Calculated properties

formula  symmetry  system  expt.  method  remark  volume [Å³/atom]
BeZn5SSe5  Pm  at 1 GPa  -  PET-MAD-S 1.6+D3(BJ) (machine-learned potential)  -  20.6
As$_{2}$O$_{3}$  P31c  -  As2O3 (P21/c): volume 15.30 Å³/atom (diffraction)  MACE-MPA-0 (machine-learned potential)  -  18.9
zinc-blende BeS  F-43m  -1% uniaxial strain along [110]  -  r2SCAN  -  14.4
Mg$_{6}$Hf$_{2}$ZrIn$_{3}$  C2/m  P = 4 GPa  -  MACE-MPA-0 (machine-learned potential)  -  20.4
BaPtIrGe$_{2}$  I$\bar{4}$m2  -  -  PBEsol  -  21.1
inverse perovskite Sr$_{3}$PbO  -  under biaxial strain of +1% in the (110) plane  unstrained Sr3PbO (Pm-3m): volume 27.32 Å³/atom (diffraction)  vdW-DF2  -  29.9
BaSr$_{2}$CaO$_{4}$  Cmmm  -  -  rigid-ion Morse (force field)  -  16.9
NiAu$_{2}$AgIn  P3m1  -  -  PBEsol  -  17.9
Zn$_{3}$Al  C2/m  -  -  r²SCAN-L  -  15.0
orthorhombic PtSi  Pnma  +2% axial strain in the [001] direction  unstrained PtSi (Pnma): volume 14.95 Å³/atom (diffraction)  HSE06  -  15.0
In$_{2}$AlGaSe$_{6}$  P1  -  -  PBEsol  -  26.6
Ba$_{3}$In$_{2}$As$_{3}$P  C2  -  -  PBEsol  -  30.8
HfW$_{2}$O$_{8}$  P$\bar{3}$m1  under biaxial strain of +1.6% in the (0001) plane  -  r²SCAN+D3(BJ)-ATM+SOC  -  15.7
Ag$_{2}$HgSnSe$_{2}$S$_{2}$  C2  -  -  r2SCAN  -  26.3
cubic ZnS  -  -  volume 20.51 Å³/atom (diffraction)  r2SCAN  -  19.5
antifluorite Na$_{2}$Se  -  -  volume 26.31 Å³/atom (diffraction)  LDA  -  24.5
tetrarooseveltite (BiAsO$_{4}$)  -  -  volume 12.58 Å³/atom (diffraction)  r2SCAN  -  12.6
ordered Sc$_{0.75}$Al$_{0.25}$N  Cmmm  under biaxial strain of -0.5% in the (001) plane  -  PBEsol  -  10.4
ZrNbGaC  P$\bar{6}$m2  -  -  PBEsol  -  15.2
Sr2Fe2MnCoSi4  C222  -  -  r2SCAN  doubtful: the cell isn't fully relaxed  17.6
C11b Cr2Al  I4/mmm  +1.6% biaxial strain in the (110) plane  -  PBEsol  -  12.5
Ba$_{2}$MgCd$_{3}$Ge$_{4}$  C222  under biaxial strain of -1% in the (001) plane  -  HSE06  -  24.7
Ca$_{2}$PF  Pmmn  -  -  HSE06  -  21.4
YZrIr$_{2}$Al  I$\bar{4}$m2  +2.4% axial strain in the [001] direction  -  HSE06  -  19.9